First-principles data

TiSnS4 (I-4, #82), -3% axial strain in the [001] direction by DFT (LDA) (remark: doubtful) -> static ε_r 13.3
zinc-blende BN, (111) in-plane biaxial strain of +1.5% by DFT-PBE -> static ε_r 7.1 [experiment: unstrained BN (cubic, F-43m): static permittivity 7.1 (300 K, IR reflectivity)]
Ba2ZrSnO6 (Fm-3m, #225) by DFT-PBEsol -> static ε_r 28.4
InGaAl2N4 (P-4m2, #115) by DFT-PBE -> static ε_r 10.5
zinc-blende ScN (F-43m) by DFT-PBE -> static ε_r 13.4 [experiment: ScN (Fm-3m): static permittivity 29.5 (film, spectroscopic ellipsometry)]
WZ AlAs, -3.6% axial strain in the [11-20] direction by DFT-PBEsol -> static ε_r 11.5 [experiment: unstrained AlAs (F-43m): static permittivity 10.06 (300 K, derived from the measured refractive index)]
B1 TlCl by DFT-r2SCAN -> static ε_r 18.6 [experiment: TlCl (CsCl type (B2), Pm-3m): static permittivity 32 (at 0.5 to 1 MHz)]
2H delafossite CuAlO2, under an applied pressure of 10 GPa by DFT-PBEsol -> static ε_r 9.5 [experiment: CuAlO2 (R-3m) at ambient pressure: static permittivity 5.5 (single crystal, along c, polarized infrared reflectance)]
In2GaAlP4 (Cm, #8), ε_biax = -3% in the (001) plane, all other strains zero by DFT-r2SCAN -> static ε_r 11.0
double perovskite Ba2YNbO6, (111) in-plane biaxial strain of +2% by DFT-PBEsol (remark: doubtful) -> static ε_r 113.7 [experiment: unstrained Ba2YNbO6 (Fm-3m): static permittivity 29 (ceramic, 300 K, at 4.9 GHz)]
hexagonal alpha-Al2S3, (0001) in-plane biaxial strain of +2% by DFT-PBE -> static ε_r 8.3
Zr2As3PS12 (Pm), +1.5% shear strain between [001] and [010] by r²SCAN+D3(BJ) -> static ε_r 10.6
Cd3BeS2Se2 (Cmm2, #35) by DFT-r2SCAN -> static ε_r 9.5
InScN2 (P3m1, #156), +1% axial strain in the [1-100] direction by DFT-PBEsol -> static ε_r 13.2
half-Heusler TiPtGe by DFT-PBE -> static ε_r 24.9
MgCdZnTe3 (P3m1, #156) by DFT-PBE (remark: doubtful) -> static ε_r 10.9
SnSiO4 (Cmmm, #65), -1% axial strain in the [100] direction by DFT-PBE -> static ε_r 14.5
Al4P3As (R3m), +6.75% shear strain between [1-100] and [0001] by DFT-PBE -> static ε_r 10.8
H4PF (P63mc, #186) by DFT-PBE -> static ε_r 40.2
fluorite CdF2 (Fm-3m, #225), keeping the CaF2 lattice by DFT-PBE -> static ε_r 10.5 [experiment: unstrained CdF2 (fluorite, Fm-3m): static permittivity 8.49 (298 K)]
GaAl3N4 (Pm, #6), ε_biax = +2.25% in the (001) plane, all other strains zero by DFT-PBEsol -> static ε_r 9.6
1T-HfS2, -2% axial strain in the [1-100] direction by PBE+D3(BJ) -> static ε_r 30.8 [experiment: unstrained HfS2 (CdI2 type, P-3m1): static permittivity 20.5 (in the basal plane, 298 K, from oscillator fit to reflectance, infrared reflectance)]
Mg2ZnO3 (P-3m1), -1.2% biaxial strain in the (0001) plane by DFT (LDA) -> static ε_r 12.3
wurtzite AlN by r²SCAN+D4 -> static ε_r 8.1 [experiment: static permittivity 8.9 (at 1 GHz)]